Simulation summary

compound & space group & system & measured & method & remark & result \\
\hline
Mn5SbCo2O12 & C2/m & - & - & DFT-r2SCAN & - & net magnetic moment μ 1.2 Bohr magnetons per atom \\
ZnHg3S4 & Cm & - & - & PET-OMAD-S (machine-learned potential) & - & wavenumber of the lowest-lying optical phonon at the Brillouin zone centre (negative if imaginary) 21.47 cm⁻¹ \\
SnPbSTe & Pmn21 & - & - & rev-vdW-DF2 & - & cell volume per atom 30 Å3/atom \\
GeSc2SeTe3 & Imm2 & +1.5% uniaxial strain along [001] & - & MACE-MPA-0 (machine-learned potential) & - & cell volume per atom 29 Å3/atom \\
SiGe & Pmma & - & - & SevenNet-l3i5 (machine-learned potential) & - & wavenumber of the lowest-lying optical phonon at the Brillouin zone centre (negative if imaginary) 118.1 cm⁻¹ \\
TiMo3Co8 & P-4m2 & +2% isotropic strain within the (001) plane & - & EAM (force field) & - & elastic strain energy 6.988 meV atom⁻¹; direction-averaged in-plane stress σip (positive for tension) 4.186 GPa \\
RuCu3 & P4/mmm & - & - & PET-OMat-S (machine-learned potential) & - & wavenumber of the lowest-lying optical phonon at the Brillouin zone centre (negative if imaginary) 108.7 cm⁻¹ \\
Al2Pt & I4/mcm & - & Al2Pt (Fm-3m): volume 17.20 Å³/atom (diffraction) & DFT-r2SCAN & - & cell volume per atom 16 Å3/atom \\
PbZrS3 & R3m & - & - & optB88-vdW & - & enthalpy of formation -1.3 eV/atom \\
GeBi4Te7 & P-3m1 & at 3 GPa & GeBi4Te7 (P-3m1) at ambient pressure: band gap 0.21 eV (electrical resistivity) & DFT-r2SCAN & - & calculated Eg 0.4 eV \\
Li4AgInSn2 & R-3m & - & - & DFT-PBE & - & N(E) within ~0.2 eV of EF 0.333 states/eV per atom \\
ZrN & P6_3/mmc & -1.6% isotropic strain within the (0001) plane & unstrained ZrN (Fm-3m): volume 11.99 Å³/atom (diffraction) & DFT-PBEsol & - & cell volume per atom 12 Å3/atom \\
RuCoNi2 & P-6m2 & - & - & DFT-PBEsol & - & a-axis lattice constant 2.547 Å; c lattice constant 8.067 Å; ρ_calc 10.16 g cm⁻³; average nearest-neighbour interatomic distance 2.472 Å \\
MoTaAs3 & C2/m & - & - & PET-MAD-S 1.6 (machine-learned potential) & - & enthalpy of formation -0.4 eV/atom \\
Cs2PbSnI6 & P4/m & - & Cs2PbSnI6 (alloy, Pnma): band gap 1.35 eV (film, optical absorption onset) & DFT-PBEsol & - & calculated smallest direct gap 0.740 eV \\
Tl2SnGeCl6 & Pm & - & - & MS2 & - & average electron effective mass 1.09 mₑ \\
wurtzite InN & - & under biaxial strain of -4.5% in the (10-10) plane, other dimensions fixed & unstrained InN (P63mc): band gap 0.7 eV (approximate) & AM05 & doubtful: the gap is so narrow that the bands may be crossed or inverted & calculated Eg 0.1 eV \\
ZnAl2O4 spinel & Fd-3m & +3% biaxial strain in the (001) plane & - & GLLB-SC & - & average electron effective mass 0.38 mₑ \\
WVSiN & Pmm2 & - & - & DFT-PBE & doubtful & N(E) within ~0.2 eV of EF 0.576 states/eV per atom; mean magnitude of the group velocity on the Fermi surface 2.677 10⁵ m/s \\
A15 Mo3Si & - & - & volume 14.64 Å³/atom (diffraction) & DFT (LDA) & - & cell volume per atom 14 Å3/atom \\
Zr3N & R-3c & -1.5% isotropic strain within the (0001) plane & - & DFT-PBEsol & - & a-axis lattice constant 5.527 Å; c lattice constant 15.75 Å; ρ_calc 6.879 g cm⁻³; average nearest-neighbour interatomic distance 2.235 Å; minimum distance from N to its nearest neighbors 2.235 Å; longest N bond length in the first coordination shell 2.235 Å \\
Ba2ZrTiO6 & P4/mmm & -0.75% biaxial strain in the (001) plane & - & DFT-PBE & - & out-of-plane strain ε⊥ for the (001) orientation 0.481 % \\
Cu2CdSnO4 & P-3m1 & +1.6% isotropic strain within the (11-20) plane & - & LAK & doubtful: the average over energy may be far from the value at the Fermi level itself, and can even change the other way & N(E) within ~0.2 eV of EF 0.569 states/eV per atom \\
NiFe2 & C2/m & - & - & DFT-PBEsol & - & net magnetic moment μ 0.0 Bohr magnetons per atom \\
Ba2LaAl3O9 & P-3m1 & - & - & PET-OMat-S (machine-learned potential) & without LO-TO splitting & highest optical phonon frequency at Γ 630 cm⁻¹ \\
HfTaWC & P-6m2 & - & - & vdW-DF2 & doubtful: it includes the strain energy of another functional's geometry & enthalpy of formation -0.1 eV/atom \\
Pt3GeSe4 & - & two-dimensional crystal & - & DFT-PBE & - & calculated Eg 0.2 eV \\
Sr2MnO3Cl & P4/nmm & alternating spin-up and spin-down (100) planes & Sr2MnO3Cl (P4/nmm): volume 15.60 Å³/atom (diffraction) & DFT-PBEsol & - & cell volume per atom 15 Å3/atom \\
BaSi2 & P6/mmm & - & - & DFT-PBE & - & N(E) within ~0.2 eV of EF 0.630 states/eV per atom \\
WMoC & Pna2_1 & - & - & DFT-PBEsol & - & N(E) within ~0.4 eV of EF 0.521 states/eV per atom \\
Hg5Al3 & C2 & - & - & DFT (LDA) & - & cell volume per atom 21 Å3/atom \\
IrCu & P4/mmm & - & - & DFT-PBEsol & - & Debye temperature from elastic wave velocities 319.2 K \\